Crystal & Symmetry & System & Method & Remark & Result & measured \\
\hline
In$_3$La$_5$O & Fmmm, #69 & germanium on the indium site (Ge$_{In}$) (9-fold site), 1-in-12 replacement & rev-vdW-DF2 & doubtful: the average over energy may be far from the value at the Fermi level itself, and can even change the other way & D(E) averaged from about 0.4 eV below to about 0.4 eV above E$_F$ 1.033 states/eV per atom & - \\
PS$_2$Sc$_4$Si & - & thin (100)-oriented layer, ca. 10 Å thick & HSE06 & - & computed band gap 0.00 eV & - \\
gallium monosulfide (GaS) & R$\bar{3}$m, #166 & boron on the sulfur site (B$_{S}$), 1-in-14 replacement & BLYP+D3(BJ) & - & computed max. energy gap near E$_F$ 1.092 eV; computed HOMO-LUMO gap 0.000 eV & GaS (3-layer polytype, R-3m): band gap 2.55 eV (film, room-temperature photoluminescence) \\
AsInSeZn(11$\bar{2}$0) surface & R3m, #160 & 16.7-Å-thick slab & HISS & - & computed band gap 1.85 eV & - \\
niobium(IV) selenide (NbSe$_2$) & P$\bar{6}$m2, #187 & lanthanum on the niobium site (La$_{Nb}$) (site 1 of 3), 1-in-12 replacement & PET-MAD-S 1.6 (machine-learned potential) & doubtful: it includes the strain energy of another functional's geometry & substitution energy -0.30 eV & - \\
C15 ytterbium dialuminide & - & - & r2SCAN & - & length of lattice vector a 7.825 Å & a = 7.884 Å (powder XRD) \\
Y2MnSe2S2 & Imma & - & r2SCAN & - & net spin moment 0.71 μ_B/atom & - \\
Ga$_3$InP$_3$Sb(11$\bar{2}$0) surface & P3m1, #156 & 10.1-Å-thick slab & LDA & - & ionization energy 5.07 eV & - \\
AsCa$_2$CdSb(100) surface & Cmc2$_1$, #36 & 4.4-Å-thick slab & HSE06 & - & average nearest-neighbour interatomic distance 2.806 Å; slab thickness d between the centres of the outermost atoms 2.551 Å; minimum interatomic distance 2.720 Å & - \\
OPdSc$_3$ & - & thin (100)-oriented layer, thickness t ≈ 9 Å (ordered-cell indices), Lu substitution at the outermost Sc sites & PBEsol & - & D(E) averaged from about 0.2 eV below to about 0.2 eV above E$_F$ 0.898 states/eV per atom & - \\
AuGaSe$_2$(101) surface & I$\bar{4}$2m, #121 & 10.3-Å-thick slab & HISS & - & computed E$_g$ (direct) 2.967 eV & - \\
Zr3CoRuSn3 & P-62c & - & r2SCAN & - & D(E) averaged from about 0.4 eV below to about 0.4 eV above E$_F$ 0.541 states/eV per atom; formation energy referenced to the P$\bar{6}$2m phases of Zr$_3$Co$_2$Sn$_3$ and Zr$_3$Ru$_2$Sn$_3$ 7.243 meV per atom & - \\
Al$_4$Cu$_3$Ru & P4/mmm, #123 & - & PBEsol & - & D(E) averaged from about 0.4 eV below to about 0.4 eV above E$_F$ 0.343 states/eV per atom & - \\
B20 iron monogermanide & - & - & MACE-MPA-0 (machine-learned potential) & - & volume 12.8 A^3/atom & volume 12.89 Å³/atom (diffraction) \\
Ni$_2$Sc$_2$Zn & - & thin (010)-oriented layer, thickness t ≈ 8 Å (ordered-cell indices), Pt substitution at the outermost Ni sites & optPBE-vdW & - & D(E) averaged from about 0.2 eV below to about 0.2 eV above E$_F$ 0.956 states/eV per atom; largest local spin magnetic moment μ$_{spin}$ 0.000 Bohr magnetons & - \\
zirconium(I) chloride (ZrCl) & P$\bar{3}$m1, #164 & atomically thin sheet, 3-layer-thick film & LDA & - & electron work function 4.71 eV & - \\